Calculated properties

At the PBEsol level, Co2GeWO7 [Cm] shows a magnetic moment of 0.5 μB/atom. According to LDA, monoclinic TaSiC2 [Pm] (+2% biaxial strain in the (001) plane, other dimensions held) (remark: doubtful) has an energy relative to the unstrained cell of 13.74 meV/atom. According to PBEsol, orthorhombic Bi2TiAlO6 [Amm2] has a density of states within about 0.2 eV of the Fermi level of 0.365 states/eV per atom, a spin polarisation near the Fermi level of 41.04 % and a largest spin moment on one atom of 0.375 μB. At the r2SCAN+rVV10 level, orthorhombic ordered Sn0.625Ge0.375O [Imm2] (+0.75% biaxial strain in the (001) plane) shows a volume of 16 Å³/atom. At the PBE+U level, tetragonal Pb3HfTi2O9 [P4/mmm] shows an electron effective mass of 0.97 m_e. At the optB88-vdW level, InPO3 [R3m] shows a calculated smallest direct gap of 0.834 eV. At the r2SCAN level, rhombohedral ordered Cd0.5Zn0.5Te [R3m] shows a volume of 32 Å³/atom. According to PET-OMat-S (machine-learned potential), rhombohedral FeNi [R-3m] has a volume of 11 Å³/atom. In the lab, FeNi (P4/mmm) shows a volume of 11.49 Å³/atom (diffraction). According to r2SCAN, cubic Rb2KAsF6 [Fm-3m] (on the lattice of Rb2KInF6) has a hole mass (harmonic mean over directions) of 2.172 m_e. At the PBEsol level, antiperovskite Ca3SnO (+1.5% biaxial strain in the (001) plane) shows a volume of 22 Å³/atom. In the lab, unstrained Ca3SnO (Pm-3m) shows a volume of 22.59 Å³/atom (diffraction). According to SevenNet-0 (machine-learned potential), rhombohedral MnFe2Ge [R-3m] (+1.5% biaxial strain in the (0001) plane) has an energy relative to the unstrained cell of 6.210 meV/atom and a mean in-plane stress, positive in tension of 5.596 GPa. At the PET-MAD-S 1.6 (machine-learned potential) level, AlCu [Pmmn] (+3.6% biaxial strain in the (010) plane) shows a lowest optical phonon at the zone centre (negative if imaginary) of 134.8 cm⁻¹. According to revPBE, tetragonal CoCuAl2 [P4/mmm] (at 5 GPa) has a density of states within about 0.2 eV of the Fermi level of 0.321 states/eV per atom, a mean Fermi velocity of 6.378 10⁵ m/s, a spin polarisation near the Fermi level of 9.34 % and a largest spin moment on one atom of 0.560 μB. At the rSCAN level, cubic KNaVF6 [F-43m] (remark: doubtful: the run may have ended in a false, metastable or unconverged electronic or spin state) shows a calculated band gap of 0.0 eV. At the SevenNet-0 (machine-learned potential) level, hexagonal ordered In0.5Ga0.5S [P-6m2] (remark: doubtful: it includes the strain energy of another functional's geometry) shows a formation energy of -0.6 eV/atom. At the PBEsol level, orthorhombic tungsten diphosphide (+1.2% shear strain between [010] and [001]) shows a density of states within about 0.2 eV of the Fermi level of 0.181 states/eV per atom, an energy relative to the unstrained cell of 1.066 meV/atom and a shear stress of 1.962 GPa.